DFT results

| crystal | space group | system | method | remark | calculated electronic band gap [eV] | experimental value |
|---|---|---|---|---|---|---|
| Se | P3121 | +1.5% biaxial strain in the (0001) plane | DFT-HSE06 | - | 1.2 | unstrained Se (P3121): band gap = 1.74 eV |
| HfTiZr$_2$O$_8$ | P-42m | under uniaxial strain of +3% in the [001] direction, other dimensions fixed | DFT-PBE | - | 3.3 | - |
| Si$_3$Ge$_2$Sn | P3m1 | under uniaxial strain of +2% in the [1-100] direction, other dimensions fixed | PW91 | - | 0.0 | - |
| Al3P2As | P3m1 | +0.8% biaxial strain in the (0001) plane | GW (G0W0 from PBE) | - | 2.0 | - |
| CdZnSe$_2$ | R3m | (0001) plane strained biaxially by +4.5%, remaining dimensions unchanged | HSE06@PBE | - | 1.3 | unstrained CdZnSe2 (alloy, F-43m): band gap = 2.1 eV (experimental value quoted from Adachi's 2009 compilation) |
| anatase (titania) | - | - | DFT-PBEsol | - | 2.1 | band gap = 3.2 eV (anatase, bulk) |
| SrHfO$_3$ (strontium hafnium oxide) | Cmcm | uniaxial strain ∥ [100]: -0.5% | HSE06@PBE | - | 5.7 | unstrained SrHfO3 (cubic perovskite, Pm-3m): band gap = 6.1 eV |
| Cd$_2$HgSeTe$_2$ | P3m1 | - | PBEsol0 | doubtful: the run may have ended in a false, metastable or unconverged electronic or spin state | 0.0 | - |